According to r²SCAN, Ta5Mo (space group No. 65) has an a of 4.636 Å, a b-axis lattice constant of 13.95 Å, a unit-cell parameter c of 3.264 Å, a crystal density of 15.75 g/cm3, an average nearest-neighbor distance of 2.800 Å and a shortest nearest-neighbor distance of 2.761 Å.

At the HSE level, a platinum-on-tantalum substitution in double perovskite strontium aluminum tantalate (1 in 4) (remark: doubtful: the cells may be in different spin or electronic states, so their differences needn't come from the stated change) shows a calculated largest gap near E_F of 3.000 eV and a calculated occupied-unoccupied gap of 0.875 eV.

At the HSE level, the (010) surface of TeO2 (space group Fdd2) (10.6 Å film) shows a conduction band minimum below the vacuum level of 2.2 eV.

At the PBEsol+DMFT level, Ta3MoC2 (space group P3m1) shows a largest screened d-shell local moment in the paramagnetic phase of 0.017 Bohr magnetons and a largest instantaneous d-shell moment m_inst of 1.745 Bohr magnetons.

At the DFT-LDA level, TaRh2Al (space group P4/mmm) shows a density of states N(E) averaged over approximately E_F ± 0.2 eV of 0.511 states/eV per atom and an average Fermi velocity of 5.853 10⁵ m/s.

At the DFT-LDA level, the (010) surface of Sc2AgGa2 (space group C2/m) (6.3 Å film) (remark: doubtful: it includes the strain energy of another functional's geometry) shows a surface energy of 1.6 J/m2.

At the HSE level, In4GaN5 (space group No. 160) shows a calculated largest gap near E_F of 0.790 eV and a calculated occupied-unoccupied gap of 0.790 eV. Experimentally, Ga0.2In0.8N (alloy, P63mc) has a band gap of 0.98 eV (film, 10 K, photoluminescence).

According to optB88-vdW, Ir4NbSn7 (space group No. 38) (middle pair) (remark: doubtful: it includes the strain energy of another functional's geometry) has a pair interaction energy E_int (negative values indicate attraction) of 0.291 eV.